Co (space group Fm-3m, #225)
functional: PBE
C12: 164.8 GPa
C44: 139.6 GPa
largest atomic spin magnetic moment: 1.678 μB
Poisson's ratio from the Hill-averaged bulk and shear moduli: 0.292
polycrystalline longitudinal elastic wave velocity v_l: 6.112 km/s
polycrystalline transverse sound velocity: 3.314 km/s
experiment: C12 = 160 GPa (298 K), C44 = 92 GPa (298 K), Poisson's ratio = 0.337 (β (fcc), 298 K); Co (cubic close-packed (fcc), nanocrystalline, Fm-3m): ordered moment = 1.8 μB (film, 21.6 nm, for Co, 300 K, SQUID magnetometry); Co (hcp, P63/mmc): longitudinal speed of sound = 5730 m/s (293 K), transverse speed of sound = 3037 m/s, or 3.037 km/s (polycrystal)